We ran DFT-PBEsol on AuBe (space group Pm-3m) and found that its density is 13.46 g/cm³, its mean distance to the nearest neighbour is 2.546 Å, its lattice constant a is 2.940 Å and its shortest distance from Au to another atom is 2.546 Å.
We ran DFT-r2SCAN on As4Sn3Zn3 (space group P-42m) and found that its density is 5.536 g/cm³, its mean distance to the nearest neighbour is 2.663 Å, its lattice constant a is 6.201 Å, its lattice constant c is 6.646 Å and its mean distance from the Sn site to its 8 nearest neighbours is 3.069 Å.
When VFe (space group Pm-3m) (-0.5% biaxial strain in the (001) plane) is calculated with DFT-PBEsol, the density is 7.777 g/cm³, the mean distance to the nearest neighbour is 2.456 Å, the shortest distance from Fe to its first shell of neighbours is 2.456 Å, the longest distance from Fe to its first shell of neighbours is 2.456 Å and the strain normal to the (001) plane is 0.731 %.
When inverse perovskite AlNTi3 (-1.5% [110] uniaxial strain) is calculated with DFT-PBE, the density is 4.373 g/cm³, the mean distance to the nearest neighbour is 2.221 Å, the shortest distance from Al to its first shell of neighbours is 2.875 Å, the longest distance from Al to its first shell of neighbours is 2.928 Å and the mean transverse strain is 0.595 %.
When Al6AsSb5 (space group P3m1) is calculated with DFT (LDA), the density is 4.221 g/cm³, the mean distance to the nearest neighbour is 2.599 Å, the lattice constant a is 4.281 Å, the lattice constant c is 20.96 Å and the mean distance from the Al site to its 4 nearest neighbours is 2.622 Å.
We ran DFT-PBE on La4O12Zr3 (space group R-3) and found that its density is 6.352 g/cm³, its mean distance to the nearest neighbour is 2.158 Å, its lattice constant a is 5.858 Å, its lattice constant c is 26.95 Å and its mean distance from the Zr site to its 6 nearest neighbours is 2.120 Å.
When KLiNbO6Ta (space group C2) is calculated with DFT-PBE, the density is 4.830 g/cm³, the mean distance to the nearest neighbour is 2.045 Å, the lattice constant a is 5.307 Å, the lattice constant b is 9.683 Å, the lattice constant c is 5.567 Å and the β of the conventional cell is 91.68 °.
We ran DFT-PBE on tin (space group Fm-3m) and found that its density is 7.009 g/cm³, its mean distance to the nearest neighbour is 3.413 Å, its lattice constant a is 4.827 Å and its shortest distance from Sn to another atom is 3.413 Å. As measured, Sn (I41/amd) has a density of 7304 kg/m³ (293 K).
We ran DFT-r2SCAN on silver(I) bromide (space group F-43m) and found that its density is 5.119 g/cm³, its mean distance to the nearest neighbour is 2.704 Å, its lattice constant a is 6.246 Å and its shortest distance from Ag to another atom is 2.704 Å. In the lab, AgBr (Fm-3m) shows a density of 6.47 g/cm³ (single crystal, 293 K).
We ran DFT-PBE on InAlO3 (space group R3) and found that its density is 5.827 g/cm³, its mean distance to the nearest neighbour is 1.964 Å, its lattice constant a is 5.216 Å and its lattice constant c is 27.54 Å.
When platinum monobismuthide (space group Pm-3m) is calculated with DFT-PBEsol, the density is 16.09 g/cm³, the mean distance to the nearest neighbour is 3.003 Å, the lattice constant a is 3.468 Å and the shortest distance from Pt to another atom is 3.003 Å.
When Cr3Ga (space group Pm-3n) is calculated with DFT-PBE, the density is 7.744 g/cm³, the mean distance to the nearest neighbour is 2.364 Å, the lattice constant a is 4.592 Å and the mean distance from the Cr site to its 14 nearest neighbours is 2.668 Å. When it is measured, a = 4.645 Å (Cr3Si type).
When CHfNNb (space group P4/mmm) is calculated with DFT-PBE, the density is 10.69 g/cm³, the mean distance to the nearest neighbour is 2.252 Å, the lattice constant a is 3.184 Å, the lattice constant c is 4.555 Å and the mean distance from the Hf site to its 6 nearest neighbours is 2.260 Å.
When AgAlB4C4 (space group P2/m) is calculated with DFT-PBE, the density is 3.877 g/cm³, the mean distance to the nearest neighbour is 1.687 Å, the lattice constant a is 4.718 Å, the lattice constant b is 2.769 Å, the lattice constant c is 7.657 Å and the β of the conventional cell is 104.4 °.
When fcc yttrium dihydride is calculated with DFT-r2SCAN, the density is 4.292 g/cm³, the mean distance to the nearest neighbour is 2.252 Å, the lattice constant a is 5.201 Å and the mean distance from the Y site to its 8 nearest neighbours is 2.252 Å. Experiment gives it a density of 4.3 g/cm³ and a = 5.201 Å (295 K, X-ray diffraction).
We ran DFT-PBEsol on BAl3Sb2As2 (space group Amm2) and found that its density is 4.332 g/cm³, its mean distance to the nearest neighbour is 2.368 Å, its lattice constant a is 4.023 Å, its lattice constant b is 8.048 Å, its lattice constant c is 11.49 Å and its mean distance from the B site to its 4 nearest neighbours is 2.293 Å.
When lithium tantalate (space group Cmcm) is calculated with DFT-PBEsol, the density is 5.623 g/cm³, the mean distance to the nearest neighbour is 1.901 Å, the lattice constant a is 6.591 Å, the lattice constant b is 7.509 Å, the lattice constant c is 5.630 Å and the shortest distance from Ta to another atom is 1.795 Å. In the lab, LiTaO3 (trigonal, R3c) shows a density of 7.45 g/cm³ (single crystal, 298 K).
When Ba3Hf2O9Sn (space group P-3m1) is calculated with DFT-PBEsol, the density is 8.012 g/cm³, the mean distance to the nearest neighbour is 2.243 Å, the lattice constant a is 5.864 Å, the lattice constant c is 7.182 Å and the mean distance from the Ba site to its 3 nearest neighbours is 2.928 Å.
We ran DFT-PBE on Br2Cs3F (space group P-6m2) and found that its density is 3.760 g/cm³, its mean distance to the nearest neighbour is 3.455 Å, its lattice constant a is 4.728 Å, its lattice constant c is 13.18 Å and its mean distance from the F site to its 6 nearest neighbours is 3.296 Å.
We ran DFT-PBE on Fe4LaSi4Ta (space group C2/m) and found that its density is 7.543 g/cm³, its mean distance to the nearest neighbour is 2.366 Å, its lattice constant a is 10.16 Å, its lattice constant b is 3.913 Å, its lattice constant c is 7.831 Å and its β of the conventional cell is 112.0 °.
When Al2N7Sc4Y (space group R3m) is calculated with DFT-PBE, the density is 4.495 g/cm³, the mean distance to the nearest neighbour is 2.211 Å, the lattice constant a is 3.161 Å, the lattice constant c is 53.88 Å and the mean distance from the Y site to its 6 nearest neighbours is 2.350 Å.
We ran DFT-PBEsol on Cu2PtWO6 (space group R-3) and found that its density is 9.496 g/cm³, its lattice constant a is 5.167 Å and its mean distance from the Pt site to its 6 nearest neighbours is 2.033 Å.
We ran DFT-PBE on orthorhombic tungsten semicarbide and found that its density is 16.63 g/cm³, its mean distance to the nearest neighbour is 2.113 Å, its lattice constant a is 4.744 Å, its lattice constant b is 6.109 Å, its lattice constant c is 5.232 Å and its mean distance from the W site to its 3 nearest neighbours is 2.122 Å. In experiments on W2C (Pbcn), a = 4.719, b = 6.017, c = 5.181 Å (single crystal, single-crystal X-ray diffraction, on the paper's own axes). In experiments on W2C (hexagonal), the density is 17.34 g/cm³ (theoretical density).
When wurtzite indium(III) antimonide (space group P63mc) is calculated with DFT-PBE, the density is 5.381 g/cm³, the mean distance to the nearest neighbour is 2.870 Å, the lattice constant a is 4.679 Å, the lattice constant c is 7.700 Å and the mean distance from the Sb site to its 4 nearest neighbours is 2.873 Å. As measured, InSb (P63mc) has a = 4.571, c = 7.522 Å (nanostructure, X-ray diffraction). As measured, InSb (zincblende, F-43m) has a density of 5.7751 g/cm³ (300 K).
We ran PBE+D3(BJ) on AsBrNb (space group P3m1) and found that its density is 6.497 g/cm³, its mean distance to the nearest neighbour is 2.616 Å, its lattice constant a is 3.430 Å, its lattice constant c is 6.216 Å and its mean distance from the As site to its 3 nearest neighbours is 2.577 Å.
When Ge3Pd8Si (space group Pmm2) is calculated with DFT-r2SCAN, the density is 10.26 g/cm³, the mean distance to the nearest neighbour is 2.502 Å, the lattice constant a is 4.372 Å, the lattice constant b is 5.666 Å, the lattice constant c is 7.171 Å and the mean distance from the Pd site to its first shell of neighbours is 2.792 Å.
We ran DFT-PBE on cubic Heusler GeMn3 (space group Fm-3m) (remark: doubtful) and found that its density is 8.257 g/cm³, its mean distance to the nearest neighbour is 2.494 Å, its lattice constant a is 5.759 Å and its shortest distance from Mn to another atom is 2.494 Å.
We ran DFT-PBEsol on monoclinic Ba2BiO6Ta and found that its density is 8.139 g/cm³, its mean distance to the nearest neighbour is 2.160 Å, its lattice constant a is 10.39 Å, its lattice constant b is 6.008 Å, its lattice constant c is 6.086 Å and its β of the conventional cell is 125.2 °.
When S5SbTa (space group Pm) is calculated with DFT-PBE, the density is 3.015 g/cm³, the mean distance to the nearest neighbour is 2.321 Å, the lattice constant a is 6.797 Å, the lattice constant b is 3.749 Å, the lattice constant c is 10.03 Å and the β of the conventional cell is 93.36 °.
We ran DFT-PBEsol on InAlAsSb (space group P3m1) and found that its density is 4.932 g/cm³, its mean distance to the nearest neighbour is 2.558 Å, its lattice constant a is 4.313 Å, its lattice constant c is 7.075 Å and its mean distance from the In site to its 4 nearest neighbours is 2.685 Å.
We ran DFT-PBEsol on MnPtAgPb (space group P4/nmm) and found that its density is 13.09 g/cm³ and its mean distance to the nearest neighbour is 2.807 Å.
We ran DFT-PBE on GeO4Si (space group Ima2) and found that its density is 2.175 g/cm³, its mean distance to the nearest neighbour is 1.660 Å, its lattice constant a is 5.429 Å, its lattice constant b is 9.212 Å, its lattice constant c is 10.06 Å and its mean distance from the Ge site to its 4 nearest neighbours is 1.743 Å.